Computed values

* β-bismuth orthotantalate, substitutional Nb on the Bi site (site 1 of 2), 1 out of 4: HSE06 hybrid DFT computed max. energy gap near E_F 2.326 eV, computed electronic gap between occupied and empty levels 1.517 eV, total magnetic moment per cell 2 μB; vs experimental value: undoped BiTaO4 (P-1): band gap = 2.77 eV (powder, UV-visible diffuse reflectance)
* cubic Fr2LiInCl6 (No. 225): HSE06 hybrid DFT computed max. energy gap near E_F 4.250 eV, computed electronic gap between occupied and empty levels 4.250 eV
* orthorhombic MnWO4 (manganese tungsten oxide) (No. 63), neutral Mn self-interstitial, supercell size: 36 atoms: HSE06 hybrid DFT (remark: not the ground state) computed max. energy gap near E_F 1.541 eV, computed electronic gap between occupied and empty levels 0.875 eV, total magnetic moment per cell 33 μB, maximum local spin moment 4.396 μB
* tetragonal Cu2FeSnS4 (copper iron tin sulphide) (No. 121), substitutional Zn on the Cu site, 1 out of 8: HSE06 hybrid DFT (remark: not the ground state; doubtful: the moment doesn't fit the electron count, so bands are partly filled on this k-mesh) computed max. energy gap near E_F 1.024 eV, computed electronic gap between occupied and empty levels 0.000 eV, total magnetic moment per cell 15.75 μB, maximum local spin moment 3.479 μB; vs experimental value: undoped Cu2FeSnS4 (I-42m): band gap = 1.3 eV
* chalcopyrite CuBS2, substitutional Au on the B site, 1 out of 8: HSE06 hybrid DFT computed max. energy gap near E_F 2.550 eV, computed electronic gap between occupied and empty levels 0.000 eV, maximum local spin moment 0.000 μB; vs experimental value: CuBS2 (I-42d): optical gap = 3.61 eV (at an unstated temperature, by diffuse reflectance, on a powder)
* orthorhombic AgHg2BS4 (No. 31), substitutional Tl on the Hg site, 1 out of 8: DD-r2SCANH (remark: doubtful: the moment doesn't fit the electron count, so bands are partly filled on this k-mesh) computed max. energy gap near E_F 0.545 eV, computed electronic gap between occupied and empty levels 0.000 eV, total magnetic moment per cell 0.750 μB, maximum local spin moment 0.155 μB
* monoclinic Cs3KAg2Sb2 (No. 6), neutral K-on-Cs antisite (site 3 of 3), supercell size: 32 atoms: HSE06 hybrid DFT computed max. energy gap near E_F 1.560 eV, computed electronic gap between occupied and empty levels 1.560 eV
* rhombohedral Na3Sn2F6Cl (No. 167), substitutional Pb on the Sn site, 1 out of 4: DD-r2SCANH computed max. energy gap near E_F 5.498 eV, computed electronic gap between occupied and empty levels 5.498 eV; vs experimental value: undoped Na3Sn2F6Cl (R-3c): band gap = 3.88 eV (UV-vis-NIR diffuse reflectance)
* MgCu2SnSe4 (Pmn21), Cd substituting for Cu, 1 in 8: HSE06 hybrid DFT (remark: doubtful) computed max. energy gap near E_F 0.899 eV
* Ga2Te5 (I4/m), Sc substituting for Te (3-fold site), 1 in 20: DD-RSH-CAM computed max. energy gap near E_F 0.544 eV, computed electronic gap between occupied and empty levels 0.544 eV, total magnetic moment per cell 1 μB, maximum local spin moment 0.293 μB; vs experimental value: Ga2Te5 (I4/m): smallest direct gap = 1.36 eV (film, optical absorption corrected for scattering)
* monoclinic RbK3Au2P2 (No. 6): DD-r2SCANH computed max. energy gap near E_F 1.962 eV, computed electronic gap between occupied and empty levels 1.962 eV
* cubic CrAl (No. 227): DFT (PBEsol) computed max. energy gap near E_F 0.462 eV, computed electronic gap between occupied and empty levels 0.462 eV
* orthorhombic K2CuP (No. 63), neutral P-on-Cu antisite, supercell size: 32 atoms: r2SCAN meta-GGA computed max. energy gap near E_F 0.993 eV, computed electronic gap between occupied and empty levels 0.993 eV
* orthorhombic InGa2P2Sb (No. 44): HSE06 hybrid DFT computed max. energy gap near E_F 0.804 eV, computed electronic gap between occupied and empty levels 0.804 eV
* rhombohedral ordered In0.875Al0.125As (No. 160), neutral As vacancy defect (site 8 of 8), supercell size: 48 atoms: HSE06 hybrid DFT (remark: doubtful: a hybrid seldom loses a moment, so this one has probably kept a false state from its start) computed max. energy gap near E_F 0.371 eV, computed electronic gap between occupied and empty levels 0.000 eV, total magnetic moment per cell 0.000 μB, maximum local spin moment 0.001 μB
* HgO (C2/c), neutral H interstitial, 36-atom cell: HSE06+D3(BJ) computed max. energy gap near E_F 2.213 eV, computed electronic gap between occupied and empty levels 0.000 eV; vs experimental value: undoped HgO (Pnma): band gap = 2.15 eV (300 K)
* monoclinic In6AlP7 (No. 8): DFT (PBEsol) computed max. energy gap near E_F 0.819 eV, computed electronic gap between occupied and empty levels 0.819 eV
* roquesite (copper indium disulfide), substitutional Zr on the In site, 1 out of 8: HSE06 hybrid DFT (remark: doubtful: the moment doesn't fit the electron count, so bands are partly filled on this k-mesh) computed max. energy gap near E_F 1.346 eV, computed electronic gap between occupied and empty levels 0.000 eV, total magnetic moment per cell 0.751 μB, maximum local spin moment 0.405 μB; vs experimental value: undoped CuInS2 (chalcopyrite, I-42d): band gap = 1.5 eV
* Sr3CaO4 (Pm-3m), P substituting for O (next to 2 Ca and 4 Sr), 1 in 16: DFT (PBEsol) computed max. energy gap near E_F 2.065 eV, computed electronic gap between occupied and empty levels 0.000 eV
* triclinic FrSnTe3 (No. 2): DFT (PBEsol) computed max. energy gap near E_F 0.699 eV, computed electronic gap between occupied and empty levels 0.699 eV
* tetragonal ordered Ga0.8Al0.2Sb (No. 82), neutral Sb vacancy defect (next to 4 Ga), supercell size: 30 atoms: MGGAC computed max. energy gap near E_F 0.710 eV, computed electronic gap between occupied and empty levels 0.000 eV; vs experimental value: Ga0.8Al0.2Sb (alloy, F-43m): band gap = 0.94 eV (300 K, cast ingot, p-type 8.6e17 to 2.8e18 cm-3, optical)
* orthorhombic Al4CO4 (aluminium tetraoxycarbide) (No. 36): AM05 computed max. energy gap near E_F 4.017 eV, computed electronic gap between occupied and empty levels 4.017 eV
* trigonal SrMoF6 (No. 149), neutral F self-interstitial, supercell size: 24 atoms: HSE06 hybrid DFT computed max. energy gap near E_F 2.217 eV, computed electronic gap between occupied and empty levels 0.454 eV, total magnetic moment per cell 5 μB, maximum local spin moment 1.262 μB
* monoclinic ordered GaP0.8Sb0.2 (No. 8): B1WC computed max. energy gap near E_F 1.610 eV, computed electronic gap between occupied and empty levels 1.610 eV